DFT results

Ni3S in C2/m, +1.8% shear strain between [010] and [100] by r2SCAN meta-GGA → mean NN distance 2.191 angstrom, shortest bond length from S to its first coordination sphere 2.168 angstrom, first-shell S bond distance (max.) 2.492 angstrom
GeBi2Te4 in I-4m2 by r2SCAN meta-GGA → V/N 33.6 Å^3/atom; vs measured: GeBi2Te4 (R-3m): volume 29.61 Å³/atom (diffraction)
La3FeInS7 in P63 by PBEsol+DMFT (remark: not the ground state) → largest paramagnetic-state d-shell local moment at long times 3.732 μ_B, largest instantaneous d-electron local moment 3.780 μ_B
BaIrF6 in R-3m, +3% uniaxial strain along [11-20] by r2SCAN meta-GGA → electronic density of states near the Fermi level (within about 0.2 eV) 0.695 states/eV per atom, spin polarization around the Fermi energy -99.97 %, largest local magnetic moment (spin contribution) 0.723 μ_B, uniaxial stress σ (positive in tension) 1.824 GPa
Co2Pt5Ni3 in C2/m, -0.8% biaxial strain in the (001) plane by DFT (PBEsol) → length of lattice vector a 8.080 angstrom, cell length b 3.750 angstrom, c 8.436 angstrom, ρ 16.50 g/cm^3, mean NN distance 2.589 angstrom, shortest bond length from Pt to its first coordination sphere 2.587 angstrom
ordered CdSe0.5Te0.5 in P3m1, +3% shear strain between [0001] and [11-20] by DFT-LDA → strain energy per atom 1.062 meV atom⁻¹, stress in shear 0.372 GPa
KNaPuCl6 in Cm, +3% biaxial strain in the (001) plane by DFT (PBEsol) → first-shell K bond distance (max.) 3.194 angstrom, out-of-plane strain normal to (001) -2.364 %
TaZrAl4 in F-43m by DFT (PBEsol) → ΔHf -0.35 eV atom⁻¹
C18H14O2Se2 in P-1, +1.5% biaxial strain in the (010) plane by evGW0@r2SCAN → calculated direct gap Eg,dir 2.534 eV
PdAu2In6 in C2/m, Immm order by r2SCAN meta-GGA → V/N 23.0 Å^3/atom
HfPd2In in P4/mmm, +1.5% uniaxial strain along [100] by DFT (PBEsol) → lowest Γ-point phonon frequency excluding acoustic modes (imaginary reported as negative) 86.24 cm^-1
Ta4Co7Ag in R-3m by r2SCAN meta-GGA → net magnetic moment μ 0.96 μ_B/atom
V2Pt2S6TeSe in Cm, on the lattice of Nb2Pt2S6TeSe by HSEsol → calculated bandgap energy 0.00 eV
ordered LaAs0.8Sb0.2 in I4/mmm, +1.5% biaxial strain in the (001) plane by r2SCAN meta-GGA → out-of-plane strain normal to (001) -0.457 %
IrAgNi2Al4 in R-3m by DFT (PBEsol) (remark: without LO-TO splitting) → highest Γ-point phonon frequency 326 cm^-1
CaMg3La2Ni4 in C222 by HSE06 hybrid DFT → calculated bandgap energy 0.00 eV